Computed values

We ran DFT-PBE on orthorhombic ordered Hf0.5Ti0.5Si2 in No. 22 and found that its volume per atom is 15.3 Å³ per atom. We ran DFT (LDA) on trigonal Al2GaN3 in No. 156 (P3m1 order with 33% unlike pairs) and found that its volume per atom is 10.5 Å³ per atom. When GaAlN2 in P3m1 (P3m1 order with 50% unlike pairs) is calculated with DFT-PBE, the volume per atom is 11.2 Å³ per atom. When Ba2LaNbO6 in C2/m is calculated with PET-OMAD-S (machine-learned potential), the volume per atom is 16.1 Å³ per atom. Measurements on it find a volume of 16.10 Å³/atom (diffraction). When trigonal SnSi2 in No. 156 is calculated with GFN1-xTB (tight binding), the volume per atom is 25.2 Å³ per atom. We ran DFT-PBE on tetragonal Zn5MgO6 in No. 115 (+0.75% uniaxial strain along [100]) and found that its volume per atom is 12.4 Å³ per atom. We ran DFT-PBEsol on rhombohedral TaErC2 in No. 166 and found that its volume per atom is 12.4 Å³ per atom. We ran DFT-PBE on Pb4SeTe3 in R-3m and found that its volume per atom is 33.9 Å³ per atom.